DFT results

## RuPd2NiGe2 (space group P-4m2), neutral Ru-on-Ni antisite, 24-atom cell
PBEsol results
density of states within about 0.4 eV of the Fermi energy: 0.773 states/eV per atom

## La3AgSiS7 (space group P63), neutral Ar interstitial, 24-atom cell
r2SCAN results
maximum change in position of a host atom: 0.899 Å

## Lu2HgCd (space group I4/mmm)
MACE-MPA-0 (machine-learned potential) results
average volume per atom: 24.5 A^3/atom

## tetradymite (Bi$_2$Te$_2$S), two-dimensional crystal, 1-layer slab
r2SCAN+D3(BJ) results
electron affinity χ: 4.42 eV

## AsP (11$\bar{2}$0) surface (space group R3m), 5.4 Å thick film
PBEsol results
electron affinity χ: 4.73 eV

## GaAl$_2$ (1 0 0) surface (space group C2/m), 7.0 Å thick film
PBEsol results
γ$_{surf}$: 0.71 J/m^2

## Ag$_3$Sb (space group Pmmn)
PBEsol results
density of states within about 0.4 eV of the Fermi energy: 0.241 states/eV per atom

## orthorhombic BaCl$_2$
r2SCAN results
average volume per atom: 29.5 A^3/atom
observed: volume = 29.24 Å³/atom (diffraction)

## YScAl4N6 (space group Cm)
PBEsol results
m$_h$* (harmonic average over directions): 1.479 m₀

## Au (space group Fm-3m)
PBE results
density of states within about 0.2 eV of the Fermi energy: 0.291 states/eV per atom
average band velocity magnitude at E$_F$: 13.31 10⁵ m/s

## CsFe2SiAs (space group I4mm)
PBEsol results
formation enthalpy: -0.13 eV atom⁻¹

## Si$_4$SnGe$_3$ (space group Pm$\bar{3}$m)
PBE results
remark: doubtful: the cell and its end members may not have kept one structure
ΔE$_{mix}$ vs. Fm$\bar{3}$m SiSn and Fm$\bar{3}$m SiGe: 42.59 meV/atom

## Al$_5$GaAs$_4$Sb$_2$ (space group P1)
PET-OMat-S+D3(BJ) (machine-learned potential) results
formation enthalpy: -0.26 eV atom⁻¹

## Ti4SnGeO12 (space group C222)
rigid-ion Morse (force field) results
average volume per atom: 19.5 A^3/atom

## rock-salt TiN (space group Fm-3m), (001) surface, 8.4 Å film
LDA results
WF: 3.12 eV
observed: TiN (Fm-3m): work function = 4.6 eV

## RhGe (1 0 0) surface (space group Pnma), 5.7 Å thick film
AM05 results
WF: 4.64 eV